Simulation summary

Calculations on a (010) slab of Al$_{2}$Ba$_{3}$Si$_{2}$ (Immm) (slab: large) with the study of adsorption in BEEF-vdW (on RPBE's structures) yield a standard deviation of the sulfur adsorption energy over the BEEF-vdW ensemble of 0.34 eV.
Calculations on HfGeSe$_{3}$ (Pnma) with r2SCAN+rVV10 yield a total magnetic moment per atom of 0.00 μ_B/atom.
Calculations on AlFeNb (Amm2) with r2SCAN, from the Fermi surface yield an average plasma frequency of 2.03 eV.
With r2SCAN meta-GGA, we obtain for a (012) slab of NbTiBiO$_{6}$ (P1) a surface energy σ of 0.84 J m-2.
Calculations on GaAu$_{3}$Pd$_{4}$ (I4/mmm) with r2SCAN meta-GGA yield a V/N of 15.8 Å³/atom.
With r2SCAN meta-GGA, we obtain for a (001) slab of Sc$_{2}$Ba$_{3}$O$_{6}$ (I4/mmm) an ionisation energy of 4.02 eV.
Calculations on Bi2Ge2S5 (P-3m1) with r2SCAN meta-GGA yield a total magnetic moment per atom of 0.00 μ_B/atom.
Calculations on K$_{3}$O$_{3}$N (I4cm) with r2SCAN meta-GGA yield a total magnetic moment per atom of 0.00 μ_B/atom.
Calculations on GaCoLa$_{2}$O$_{6}$ (Pmma) with r2SCAN+rVV10 yield a formation enthalpy of -2.84 eV atom⁻¹.
Calculations on Zr$_{4}$HfN$_{5}$ (I4/m) with r2SCAN meta-GGA yield a density of 8.52 g cm⁻³, a decomposition energy ΔE$_{d}$ (compound minus competing phases) of 30 meV per atom, a cohesive energy of the solid of 7.24 eV atom⁻¹ and a N(E$_{F}$) of 0.31 per eV per atom.
With HSEsol, we obtain for Ag$_{24}$SbP$_{7}$Se$_{32}$ (Cm) a computed band gap with SOC of 1.27 eV, a density of 5.86 g cm⁻³ and a decomposition energy ΔE$_{d}$ (compound minus competing phases) of 1 meV per atom.
With r2SCAN meta-GGA, we obtain for Zn$_{3}$Hf (Cmcm) a density of 9.91 g cm⁻³, a decomposition energy ΔE$_{d}$ (compound minus competing phases) of 5 meV per atom, a cohesive energy of the solid of 2.93 eV atom⁻¹ and a N(E$_{F}$) of 0.34 per eV per atom.
Calculations on Al$_{2}$Au$_{3}$ (Pnma) with r2SCAN meta-GGA yield a formation enthalpy of -0.33 eV atom⁻¹.
Calculations on PtScSr (P4/nmm) with r2SCAN meta-GGA yield a density of 6.69 g cm⁻³, a decomposition energy ΔE$_{d}$ (compound minus competing phases) of 5 meV per atom, a cohesive energy of the solid of 4.73 eV atom⁻¹ and a N(E$_{F}$) of 0.98 per eV per atom.
With HSE06 hybrid DFT, we obtain for MgO (Fm-3m) a computed energy band gap of 6.61 eV. As measured, it has a band gap of 8.0 eV (NaCl type).
Calculations on rock-salt YS (Fm-3m) with r2SCAN+rVV10, Reuss's bound at 300 K yield a B$_{R}$ (300 K, r2SCAN) of 98.0 GPa. In the lab, YS (Fm-3m) shows a bulk modulus of 96.9 GPa (single crystal, sound velocity at 30 MHz).
With r2SCAN+rVV10, we obtain for Zn$_{2}$NaF$_{5}$ (Cmcm) a density of 4.17 g cm⁻³, a decomposition energy ΔE$_{d}$ (compound minus competing phases) of 45 meV per atom and a cohesive energy of the solid of 3.80 eV atom⁻¹.
With r2SCAN+rVV10, we obtain for a (331) slab of Ru$_{2}$TaSc (Fm$\bar{3}$m) a work function of 4.01 eV.
Calculations on MgZn3O4 (Pmn21) with r2SCAN+rVV10 yield a formation enthalpy of -1.98 eV atom⁻¹.
Calculations on a (010) slab of Ta$_{3}$Sc$_{2}$Ge$_{4}$ (Pnma) with r2SCAN meta-GGA yield a work function of 4.79 eV.
Calculations on SnCdCu$_{2}$Te$_{3}$S (Cm) with HSE06 hybrid DFT yield a computed smallest direct band-gap energy E$_{g}$,dir of 0.73 eV and a computed band gap with SOC of 0.59 eV.
Calculations on SrLa5Se8 (I-4) with r2SCAN+rVV10 yield an elongation ratio of the Wulff shape of 1, a Wulff shape flatness of 1.01, a mean specific surface energy of the Wulff polyhedron of 0.81 J m-2, a formation energy E$_{f}$ of 5 nm NPs of -2.186 eV atom⁻¹, a sphericity of the Wulff shape of 0.97 and an area fraction of {001} facets in the Wulff shape of 5.5 %.
Calculations on CuHf (P4/nmm) with r2SCAN meta-GGA yield a density of 12.10 g cm⁻³, a decomposition energy ΔE$_{d}$ (compound minus competing phases) of 25 meV per atom, a cohesive energy of the solid of 5.32 eV atom⁻¹ and a N(E$_{F}$) of 0.54 per eV per atom.
With r2SCAN meta-GGA, we obtain for the (001) surface of Hf2Rh3Cd (P4/mmm) a H$_{2}$O adsorption energy using the regularized-restored SCAN (r²SCAN) functional of -0.46 eV, a NH$_{3}$ adsorption energy using the regularized-restored SCAN (r²SCAN) functional of -0.52 eV and a ΔE$_{ad}$(H$_{2}$O) − ΔE$_{ad}$(NH$_{3}$) from DFT with r²SCAN of 0.058 eV.